DFT results

When NaFeOF2 in P63/mmc is calculated with r²SCAN+U, the maximum on-site magnetic moment is 3.88 Bohr magnetons, the magnetic polarization J is 0.00 T and the lowest energy among non-FM spin configurations, referenced to FM is -191.8 meV per magnetic atom.
When CaCr2O4 in Pmma is calculated with HSE06, the maximum on-site magnetic moment is 2.44 Bohr magnetons, the magnetic polarization J is 0.00 T and the lowest energy among non-FM spin configurations, referenced to FM is -49 meV per magnetic atom. In the lab, CaCr2O4 (Pnma) shows an ordered moment of 2.88 μB (for Cr, 1.5 K, neutron powder diffraction).
When Ti5Mn2Pd3 in R-3m is calculated with r²SCAN, the maximum on-site magnetic moment is 2.78 Bohr magnetons, the magnetic polarization J is 0.03 T, the absolute spin polarisation at the Fermi level is 42 % and the lowest energy among non-FM spin configurations, referenced to FM is 25 meV per magnetic atom.
When FeCuC in P3m1 is calculated with r²SCAN (remark: the magnetic order is undecided), the maximum on-site magnetic moment is 2.85 Bohr magnetons, the magnetic polarization J is 0.97 T, the absolute spin polarisation at the Fermi level is 50 % and the lowest energy among non-FM spin configurations, referenced to FM is 0.0 meV per magnetic atom.
We ran r²SCAN+rVV10 on AuAl2TiS5 in Pc and found that its maximum on-site magnetic moment is 0.41 Bohr magnetons, its magnetic polarization J is 0.00 T and its absolute spin polarisation at the Fermi level is 45 %.
When HfTi4V6O16 in R-3m is calculated with r²SCAN+U, the maximum on-site magnetic moment is 2.04 Bohr magnetons, the magnetic polarization J is 0.00 T and the lowest energy among non-FM spin configurations, referenced to FM is -93.4 meV per magnetic atom.
We ran r²SCAN+rVV10 on VCr2CoAs3 in C2/m (remark: the magnetic order is undecided) and found that its maximum on-site magnetic moment is 3.08 Bohr magnetons, its magnetic polarization J is 0.00 T, its absolute spin polarisation at the Fermi level is 0.00 % and its lowest energy among non-FM spin configurations, referenced to FM is -25 meV per magnetic atom.
When CoTcO3 in R-3 is calculated with r²SCAN, the maximum on-site magnetic moment is 2.40 Bohr magnetons, the magnetic polarization J is 0.00 T and the lowest energy among non-FM spin configurations, referenced to FM is -194 meV per magnetic atom.
When HfMnZn2 in I4/mmm is calculated with r²SCAN, the maximum on-site magnetic moment is 3.50 Bohr magnetons, the magnetic polarization J is 0.00 T, the absolute spin polarisation at the Fermi level is 0.00 % and the lowest energy among non-FM spin configurations, referenced to FM is -8 meV per magnetic atom.
We ran r²SCAN on Mn4N3 in C2/c and found that its maximum on-site magnetic moment is 3.25 Bohr magnetons, its magnetic polarization J is 0.00 T, its absolute spin polarisation at the Fermi level is 0.00 % and its lowest energy among non-FM spin configurations, referenced to FM is -221 meV per magnetic atom.
We ran r²SCAN on BaMnNi3ZnInGeAs in P4/nmm and found that its maximum on-site magnetic moment is 3.93 Bohr magnetons, its magnetic polarization J is 0.00 T, its absolute spin polarisation at the Fermi level is 0.00 % and its lowest energy among non-FM spin configurations, referenced to FM is -410 meV per magnetic atom.
When MnScTiO5 in Cc is calculated with r²SCAN+U, the maximum on-site magnetic moment is 3.31 Bohr magnetons, the magnetic polarization J is 0.00 T and the lowest energy among non-FM spin configurations, referenced to FM is -10 meV per magnetic atom.
We ran r²SCAN on SrMoO3 in P63/mmc and found that its maximum on-site magnetic moment is 0.55 Bohr magnetons, its magnetic polarization J is 0.00 T and its absolute spin polarisation at the Fermi level is 0.00 %.
We ran r²SCAN on Ge2C in C2/m and found that its maximum on-site magnetic moment is 0.22 Bohr magnetons, its magnetic polarization J is 0.00 T, its absolute spin polarisation at the Fermi level is 0.00 % and its lowest energy among non-FM spin configurations, referenced to FM is -5 meV per magnetic atom.
We ran r²SCAN on V3Fe3Sn4 in R3m (remark: the magnetic order is undecided) and found that its maximum on-site magnetic moment is 2.51 Bohr magnetons, its magnetic polarization J is 0.00 T, its absolute spin polarisation at the Fermi level is 0.00 % and its lowest energy among non-FM spin configurations, referenced to FM is -4 meV per magnetic atom.
When FeF3 in P63/mmc is calculated with r²SCAN+U, the maximum on-site magnetic moment is 4.06 Bohr magnetons, the magnetic polarization J is 0.00 T and the lowest energy among non-FM spin configurations, referenced to FM is -182 meV per magnetic atom. When FeF3 (R-3c) is measured, the saturation magnetisation is 0.004 T (300 K, weak net moment of antiferromagnet). When FeF3 (pyrochlore, Fd-3m) is measured, the ordered moment is 3.32 μB (for Fe, neutron diffraction).
When VMnC in Pmn21 is calculated with r²SCAN, the maximum on-site magnetic moment is 2.45 Bohr magnetons, the magnetic polarization J is 0.00 T, the absolute spin polarisation at the Fermi level is 0.00 % and the lowest energy among non-FM spin configurations, referenced to FM is -31 meV per magnetic atom.
We ran r²SCAN on Co13Ir2Pd2B2 in P2/m and found that its maximum on-site magnetic moment is 2.11 Bohr magnetons, its magnetic polarization J is 1.42 T, its absolute spin polarisation at the Fermi level is 62 % and its lowest energy among non-FM spin configurations, referenced to FM is 44 meV per magnetic atom.
When ZnNiZrO4 in P4122 is calculated with r²SCAN+U, the maximum on-site magnetic moment is 1.68 Bohr magnetons, the magnetic polarization J is 0.00 T and the lowest energy among non-FM spin configurations, referenced to FM is -1.6 meV per magnetic atom.
When CoNi4GeTe2 in R3m is calculated with r²SCAN (remark: the magnetic order is undecided), the maximum on-site magnetic moment is 0.72 Bohr magnetons, the magnetic polarization J is 0.00 T, the absolute spin polarisation at the Fermi level is 0.00 % and the lowest energy among non-FM spin configurations, referenced to FM is -4 meV per magnetic atom.
When CoMnO2(BO3) in P21/c is calculated with r²SCAN+U, the maximum on-site magnetic moment is 2.54 Bohr magnetons, the magnetic polarization J is 0.00 T and the lowest energy among non-FM spin configurations, referenced to FM is -7 meV per magnetic atom.
When ScTiPt2 in I4/mmm is calculated with r²SCAN, the maximum on-site magnetic moment is 0.61 Bohr magnetons, the magnetic polarization J is 0.00 T, the absolute spin polarisation at the Fermi level is 0.00 % and the lowest energy among non-FM spin configurations, referenced to FM is -8 meV per magnetic atom.
When Ti2Zn3Sn in Pm is calculated with r²SCAN, the maximum on-site magnetic moment is 0.66 Bohr magnetons, the magnetic polarization J is 0.00 T, the absolute spin polarisation at the Fermi level is 0.00 % and the lowest energy among non-FM spin configurations, referenced to FM is -6 meV per magnetic atom.
When Ni3IrO5 in P-1 is calculated with r²SCAN+U (remark: the magnetic order is undecided), the maximum on-site magnetic moment is 1.67 Bohr magnetons and the magnetic polarization J is 0.00 T.